{"formula": "TaAgZnIn", "sg": "P4mm", "xc": "DFT (PBEsol)", "C13 [GPa]": 109.3, "C33 [GPa]": 153.3, "C44 [GPa]": 60.34, "Poisson's ratio (Hill)": 0.340, "isotropic aggregate VP [km s⁻¹]": 4.109, "vt (polycrystal) [km s⁻¹]": 2.023}
{"formula": "SnSi3", "sg": "Imm2", "case": "uniaxial [001] strain of +0.8%", "xc": "GFN1-xTB (tight binding)", "remark": "without LO-TO splitting", "top zone-centre optical mode [cm^-1]": 456}
{"formula": "Ga2SiSe", "sg": "I-42d", "xc": "PBEsol+D3", "remark": "doubtful", "CBM effective mass [m_0]": 0.18}
{"formula": "InGaP2", "sg": "P3m1", "case": "-0.75% uniaxial strain along [1-100]", "xc": "DFT (LDA)", "strain energy [meV per atom]": 0.434, "uniaxial normal stress (compression negative) [GPa]": -0.833}
{"formula": "NbRu3B", "sg": "Pm-3m", "xc": "DFT (PBEsol)", "incompressibility [GPa]": 288}
{"formula": "VNbC", "sg": "P4/nmm", "xc": "optB86b-vdW", "calculated bandgap energy [eV]": 0.00}
{"formula": "AuAgTe2", "sg": "P3m1", "xc": "DFT (PBEsol)", "incompressibility [GPa]": 56}
{"formula": "GeSe", "sg": "P21/m", "case": "on the lattice of GeS", "xc": "rMS-RPBEl", "calculated bandgap energy [eV]": 0.00, "measured": "unstrained GeSe (Pnma): band gap = 1.0 eV (single crystal, optical absorption)"}
{"formula": "Si3C", "sg": "Imm2", "case": "(001) in-plane biaxial strain of -4.5%", "xc": "CHGNet 0.3.0 (machine-learned potential)", "frequency of the lowest Γ-point optical mode (negative values denote imaginary frequencies) [cm^-1]": 51.46}
{"formula": "GaLaSeS", "sg": "Pm", "xc": "DFT (PBEsol)", "directional harmonic mean hole mass ⟨1/mh*⟩⁻¹ [m_0]": 0.370, "modulus of rigidity (Hill average) [GPa]": 39.01, "isotropic Young's modulus in the Voigt–Reuss–Hill (VRH) scheme [GPa]": 98.22, "Poisson's ratio (Hill)": 0.259, "isotropic aggregate VP [km s⁻¹]": 4.550}
{"formula": "GaIn4Sb5", "sg": "Imm2", "case": "(001) in-plane biaxial strain of +2.4%", "xc": "DFT (PBEsol)", "atomic volume [Å³/atom]": 34.1}
{"formula": "Cd2Pt", "sg": "Fm-3m", "xc": "DFT (r2SCAN)", "formation energy per atom [eV atom⁻¹]": -0.30}
{"formula": "Ta2VMoC4", "sg": "R3m", "xc": "DFT (r2SCAN)", "formation energy per atom [eV atom⁻¹]": -0.47}
{"formula": "Bi2Te3-type In2Te3", "sg": "R-3m", "case": "-1.2% uniaxial strain along [0001]", "xc": "rVV10", "remark": "without LO-TO splitting", "top zone-centre optical mode [cm^-1]": 132}
{"formula": "PdHfSi", "sg": "Pnma", "xc": "PET-OMAD-S (machine-learned potential)", "atomic volume [Å³/atom]": 15.8, "measured": "volume = 16.05 Å³/atom (diffraction)"}
{"formula": "2H-CuYO2", "sg": "P63/mmc", "case": "(0001) in-plane biaxial strain of -1%", "xc": "BLYP", "atomic volume [Å³/atom]": 15.9}